At the DFT-r2SCAN level, Nb5Gd2Ca3N10 (R-3m, rhombohedral) shows a mass density of 7.03 g/cm^3, an energy above the convex hull of competing phases of 37 meV atom⁻¹, an E_coh of 6.13 eV atom⁻¹ and a DOS(EF) of 0.39 per eV per atom.

According to r2SCAN+rVV10, NbTe2Br2 (C2/m) has a mass density of 5.75 g/cm^3, an energy above the convex hull of competing phases of 55 meV atom⁻¹ and an E_coh of 3.63 eV atom⁻¹.

At the DD-r2SCANH with spin-orbit coupling level, cubic TaBiBa2O6 (Fm-3m, cubic) shows a DD-r2SCANH minimum direct gap minus fundamental gap of 0.00 eV.

At the r2SCAN+rVV10 level, Bi2MgSrRb2 (Pmc21, orthorhombic) shows an E_f of -0.73 eV atom⁻¹.

According to DFT-HSE06, Rb2KAlF6 (Fm-3m) has a theoretical energy band gap of 8.72 eV.

At the DFT-PBE level, Hg3Te2Cl2 (I213, cubic) shows a volume of 32.4 Å^3/atom. Experimentally, it has a volume of 29.01 Å³/atom (diffraction).

At the DFT-HSE06 level, YLiCs2Sb2 (P-4m2, tetragonal) shows a theoretical energy band gap of 2.02 eV.

According to PBE0, Pd5Li4O12 (C2/c, monoclinic) has a magnetization M of 0.00 Bohr magnetons per atom.

According to DFT-HSE06, TlRbTe (F-43m, cubic) has a theoretical energy band gap of 1.72 eV.

At the r2SCAN+U level, nickel(III) fluoride (NiF3) (C2/m, monoclinic) shows an E_f of -1.82 eV atom⁻¹.

At the DFT-r2SCAN level, IrTh (Cmcm, orthorhombic) shows a mass density of 15.02 g/cm^3, an energy above the convex hull of competing phases of -181 meV atom⁻¹, an E_coh of 7.62 eV atom⁻¹ and a DOS(EF) of 0.59 per eV per atom.

At the r2SCAN+U level, MnKRbCl5 (Pmmm, orthorhombic) shows an E_f of -1.79 eV atom⁻¹.

At the r2SCAN+U level, Fe3KO5 (C2/m, monoclinic) shows a magnetization M of 0.00 Bohr magnetons per atom.

At the DFT-PBE level, Co3FeO6 (R3) shows a largest atomic magnetic moment of 0.97 μB, a μ_0M_s of 0.13 T and a magnetic energy difference ΔE = E_other − EFM (lowest-energy other order) of 2.8 meV per magnetic atom.

At the r2SCAN+rVV10 level, Bi2Ag3K2Cs (R-3m, rhombohedral) shows a mass density of 6.03 g/cm^3, an energy above the convex hull of competing phases of -3 meV atom⁻¹ and an E_coh of 2.49 eV atom⁻¹.

According to DFT-r2SCAN, TaMn4S8 (R3m, rhombohedral) (remark: the magnetic order is undecided) has a magnetization M of 0.67 Bohr magnetons per atom.

According to r2SCAN+U, CrMn3O6 (P1, triclinic) (remark: the magnetic order is undecided) has a largest atomic magnetic moment of 3.85 μB, a μ_0M_s of 1.71 T and a magnitude of the spin polarisation P at the Fermi energy of 100 %.

At the DFT-r2SCAN level, RbPbF3 (P21/c) shows a volume of 21.7 Å^3/atom.

At the DFT-r2SCAN level, Ti2Ge3O10 (Pmn21, orthorhombic) shows a volume of 9.7 Å^3/atom.

According to rev-vdW-DF2, POIBr2 (P-1) has a mass density of 3.53 g/cm^3 and an energy above the convex hull of competing phases of 64 meV atom⁻¹.

At the r2SCAN+U level, AlMnLiF7 (Cc, monoclinic) shows an E_f of -3.29 eV atom⁻¹.

According to the learned potential PET-OMATPES, at its own relaxed structure and not DFT's, NaEuAu5Si3 (P4mm) has a volume of the structure optimised with an ML potential alone of 19.70 Å^3/atom, a formation energy E_f from a purely MLIP-based relaxation of -0.389 eV atom⁻¹ and a ML-predicted energy above hull at the ML-relaxed geometry of 47 meV atom⁻¹.

At the DFT-r2SCAN level, VNbS2 (Pnnm, orthorhombic) shows a magnetization M of 0.00 Bohr magnetons per atom.

According to DFT-r2SCAN, tricobalt tetraselenide (Co3Se4) (C2/m, monoclinic) has a magnetization M of 0.00 Bohr magnetons per atom.

At the DFT-r2SCAN level, LuTaO4 (P212121) (no spin) shows a volume of 11.2 Å^3/atom. In experiments on LuTaO4 (P2/c), the volume is 11.92 Å³/atom (diffraction).

According to r2SCAN+rVV10, lanthanum monoiodide (LaI) (P63/mmc, hexagonal) has a mass density of 6.73 g/cm^3, an energy above the convex hull of competing phases of -59 meV atom⁻¹ and an E_coh of 4.13 eV atom⁻¹.

According to DFT-r2SCAN, KGdTe2 (R-3m) has a largest atomic magnetic moment of 7.03 μB, a μ_0M_s of 0.00 T and a magnetic energy difference ΔE = E_other − EFM (lowest-energy other order) of -1 meV per magnetic atom.

At the DFT-r2SCAN level, CoSiTe (P21/c, monoclinic) shows a volume of 17.0 Å^3/atom.

At the DFT-HSE06 level, perovskite calcium metaplumbate shows a theoretical minimum direct band gap of 1.71 eV.

At the vdW-DF3-opt2 level, BiHgS2Cl (C2/m) shows a mass density of 6.36 g/cm^3.

At the r2SCAN+rVV10 level, potassium germanium tribromide (KGeBr3) (P213, cubic) shows a mass density of 3.23 g/cm^3, an energy above the convex hull of competing phases of 36 meV atom⁻¹ and an E_coh of 3.01 eV atom⁻¹.

According to r2SCAN+rVV10, ordered BaZnSb1.5As0.5 (I4mm, tetragonal) has an E_f of -0.79 eV atom⁻¹.